DFT results

PBEsol run on KCdInCl6 (space group P312) finished: volume = 29.2 Å³ per atom
HSE06 run on B1 yttrium nitride finished: volume = 14.5 Å³ per atom [lab value: volume 14.65 Å³/atom (diffraction)]
optB86b-vdW run on zinc-blende indium nitride finished: volume = 15.8 Å³ per atom [lab value: InN (P63mc): volume 15.39 Å³/atom (diffraction)]
HSE06+D3 run on sulfur (space group P2_1/c), at 3 GPa finished: volume = 22.1 Å³ per atom [lab value: S (Fddd) at ambient pressure: volume 25.78 Å³/atom (diffraction)]
PBEsol run on SrIrIn (space group Pnma) finished: volume = 23.1 Å³ per atom
PBEsol run on Hg4ZnS4Se (space group R3m) finished: volume = 24.9 Å³ per atom
HSE06 run on Cs2ThBr6 (space group Fm-3m) finished: volume = 42.2 Å³ per atom
PBEsol run on Ba2FeCu3Ga10 (space group Cm), at 2.5 GPa finished: volume = 17.5 Å³ per atom
PBEsol run on CaPt2Au4 (space group I4/mmm), +2.4% uniaxial strain along [110] finished: volume = 18.3 Å³ per atom
HSE06+D3(BJ) run on C10H2I2O2S2 (space group P2_1/c), at 6 GPa finished: volume = 12.7 Å³ per atom [lab value: C10H2I2O2S2 (P21/c) at ambient pressure: volume 16.37 Å³/atom (93 K, diffraction)]
r2SCAN run on CaPtInSn (space group Cmc2_1), at 2 GPa finished: volume = 22.1 Å³ per atom
r2SCAN+rVV10 run on CsCl-type RhIn (space group Pm-3m), +0.5% uniaxial strain along [111] finished: volume = 16.4 Å³ per atom [lab value: unstrained RhIn (Pm-3m): volume 16.32 Å³/atom (diffraction)]
PBEsol run on Sr3Al3Si2SbO14 (space group P321), -1.5% biaxial strain in the (0001) plane finished: volume = 12.5 Å³ per atom
PBEsol run on SnPbSSe (space group Pmmn) finished: volume = 25.9 Å³ per atom
r2SCAN run on Ge5Si2 (space group R3m), at 4.5 GPa finished: volume = 20.9 Å³ per atom
PBEsol run on Hf3Pt (space group Cmcm) finished: volume = 20.0 Å³ per atom
PBEsol run on MnBiAsO5 (space group P-1) finished: volume = 13.7 Å³ per atom
PET-OMat-S (machine-learned potential) run on SrMg2Zn2 (space group I4/mmm) finished: volume = 24.6 Å³ per atom
r2SCAN run on AlNi2Cu5 (space group C2/m) finished: volume = 11.4 Å³ per atom
PET-MAD-S 1.6 (machine-learned potential) run on HfAgZn6 (space group P4/mmm) finished: volume = 15.4 Å³ per atom
PBEsol run on AlBSb2 (space group R3m) finished: volume = 23.4 Å³ per atom
r2SCAN run on CsGeSb (space group P6_3mc) finished: volume = 36.6 Å³ per atom
r2SCAN+D3(BJ) run on CdI2-type zirconium ditelluride, -1% uniaxial strain along [11-20] finished: volume = 30.5 Å³ per atom
rev-vdW-DF2 run on Al2B4N5P (space group P3m1) finished: volume = 11.6 Å³ per atom
LDA run on Sb (space group P4/mmm) finished: volume = 27.9 Å³ per atom [lab value: Sb (R-3m): volume 29.99 Å³/atom (78 K, diffraction)]
SevenNet-l3i5 (machine-learned potential) run on scheelite-type PbWO4 (space group I41/a) finished: volume = 15.8 Å³ per atom [lab value: volume 14.91 Å³/atom (diffraction)]
r2SCAN+SOC run on Rh3Ni3Ru2Al8 (space group P4/mmm), +1% biaxial strain in the (001) plane finished: volume = 12.9 Å³ per atom
PBEsol run on strontium metavanadate (space group P-31m) finished: volume = 12.6 Å³ per atom [lab value: SrV2O6 (Pnma): volume 12.49 Å³/atom (diffraction)]
SevenNet-0 (machine-learned potential) run on Ga3Al2P4Sb (space group R3m), -1.5% biaxial strain in the (11-20) plane finished: volume = 21.8 Å³ per atom
GFN1-xTB (tight binding) run on In7P3As3Sb (space group Imm2) finished: volume = 28.2 Å³ per atom
r2SCAN run on WNb2Ge2Si4 (space group C2/m), +2% uniaxial strain along [001] finished: volume = 14.9 Å³ per atom
PET-OMAD-S (machine-learned potential) run on pyrochlore calcium pyrotantalate, +2% biaxial strain in the (001) plane finished: volume = 13.2 Å³ per atom [lab value: unstrained Ca2Ta2O7 (Fd-3m): volume 12.67 Å³/atom (diffraction)]